When TiMoSi2 [No. 25] is calculated with MACE-MPA-0 (machine-learned potential) (remark: doubtful: it relaxed to a cell whose proportions differ from the given one's by over 8%), the average volume per atom is 14 Å³/atom.
When SbGaSe2Te [No. 12] (+1% biaxial strain in the (100) plane) is calculated with r2SCAN+D3(BJ), the average volume per atom is 26 Å³/atom.
We ran PBE+D3(BJ) on ordered GaTe0.5Se0.5 [No. 156] (+0.8% biaxial strain in the (0001) plane) and found that its average volume per atom is 27 Å³/atom.
We ran MACE-MPA-0 (machine-learned potential) on AgScSe2 [No. 141] (-1% uniaxial strain along [110]) and found that its average volume per atom is 23 Å³/atom.
We ran rev-vdW-DF2 on Ge4S2SeTe [No. 6] (+2% biaxial strain in the (001) plane) and found that its average volume per atom is 24 Å³/atom.
When HfTaS3Se [No. 156] is calculated with PBE+D3(BJ), the average volume per atom is 21 Å³/atom.
In the lab, LaKO2 (R-3m) at ambient pressure shows a volume of 18.49 Å³/atom (diffraction). We ran SevenNet-0 (machine-learned potential) on LaKO2 [No. 194] (at 0.5 GPa) and found that its average volume per atom is 22 Å³/atom.
When Li3SrAlTe4 [P-43m] (-1% biaxial strain in the (001) plane) is calculated with PET-OMat-S (machine-learned potential), the average volume per atom is 32 Å³/atom.
We ran GGA-PBEsol on Ag3Co3Sn2 [P4mm] and found that its average volume per atom is 15 Å³/atom.
We ran PET-MAD-S 1.6 (machine-learned potential) on TaP [No. 186] (remark: doubtful: it relaxed to a cell whose proportions differ from the given one's by over 8%) and found that its average volume per atom is 19 Å³/atom.
We ran GGA-PBEsol on Ge3Sn3N8 [Pm] and found that its average volume per atom is 14 Å³/atom.
When Zn3InScO6 [R3m] (+3% uniaxial strain along [11-20]) is calculated with GGA-PBEsol, the average volume per atom is 13 Å³/atom.